DFT results

[DD-RSH-CAM] sphalerite (ZnS): calculated widest gap near the Fermi level = 4.073 eV, calculated gap between filled and empty levels = 4.073 eV; vs expt.: band gap = 3.66 eV (β)
[HSE06] In₂Al₅P₄As₃ (R3m): calculated widest gap near the Fermi level = 1.411 eV, calculated gap between filled and empty levels = 1.411 eV
[HSE06] CaH2O2 (P-3m1), neutral O vacancy, 45-atom cell: calculated widest gap near the Fermi level = 5.582 eV, calculated gap between filled and empty levels = 5.582 eV
[PBE0] CsLiHgTe₂ (I4̄m2): calculated widest gap near the Fermi level = 2.080 eV, calculated gap between filled and empty levels = 2.080 eV
[HSE06] Ga4Al2P3Sb3 (Cm): calculated widest gap near the Fermi level = 1.175 eV, calculated gap between filled and empty levels = 1.175 eV
[HSE06+D3(BJ)] BaP₂O₄H₄ (P2/c): calculated widest gap near the Fermi level = 6.525 eV, calculated gap between filled and empty levels = 6.525 eV
[HSE06] BaZrO₃ (Imma), Zr-site Ta (TaZr), on 1 of 8 sublattice sites: calculated widest gap near the Fermi level = 4.492 eV, calculated gap between filled and empty levels = 0.000 eV; vs expt.: undoped BaZrO3 (cubic perovskite, Pm-3m): band gap = 5.3 eV
[BEEF-vdW] CdZnO2 (Cm), neutral O vacancy (site 7 of 8), 32-atom cell: calculated widest gap near the Fermi level = 0.632 eV, calculated gap between filled and empty levels = 0.632 eV
[PBEsol] Sc₃GaAl₂N₆ (Pm), neutral N monovacancy (VN) (site 6 of 6), supercell of 24 atoms: calculated widest gap near the Fermi level = 0.567 eV, calculated gap between filled and empty levels = 0.000 eV
[evGW0@r2SCAN] MgHgSe₂ (P2₁/m), neutral Hg interstitial (Hgᵢ), supercell of 32 atoms: calculated widest gap near the Fermi level = 0.902 eV, calculated gap between filled and empty levels = 0.902 eV
[HISS] SrSnO₃ (Imma), Sr-site Hf (HfSr), on 1 of 8 sublattice sites (remark: doubtful: the cell isn't fully relaxed): calculated widest gap near the Fermi level = 2.978 eV, calculated gap between filled and empty levels = 0.856 eV; vs expt.: undoped SrSnO3 (Pnma): band gap = 3.9 eV (powder, 295 K, UV-Vis-NIR reflectance)
[B3LYP] BaBe2ZnB2O6F2 (P-3), N substituting for O, 16.7% N: calculated widest gap near the Fermi level = 3.147 eV, calculated gap between filled and empty levels = 3.147 eV, net spin moment of the cell = 1 μB, largest spin moment on one atom = 0.589 μB
[GW (G₀W₀@HSE06)] TeO₂ (P2₁2₁2₁): calculated widest gap near the Fermi level = 4.887 eV, calculated gap between filled and empty levels = 4.887 eV; vs expt.: TeO2 (P41212): band gap = 3.58 eV (powder, 295 K, diffuse reflectance)
[HSE06+D3(BJ)] orthorhombic SiP2 (Pnma), Se substituting for P (site 1 of 4), 1 in 32: calculated widest gap near the Fermi level = 1.615 eV, calculated gap between filled and empty levels = 0.000 eV; vs expt.: undoped SiP2 (Pnma): optical gap = 2.06 eV (5.5 K, A-exciton photoluminescence)
[HSE12] TaCl₄ (C2/m): calculated widest gap near the Fermi level = 2.499 eV, calculated gap between filled and empty levels = 2.499 eV
[HSE06] scheelite-type BaWO₄, W-site Pb (PbW), 25% Pb doping: calculated widest gap near the Fermi level = 1.704 eV, calculated gap between filled and empty levels = 1.363 eV, net spin moment of the cell = 2 μB, largest spin moment on one atom = 0.794 μB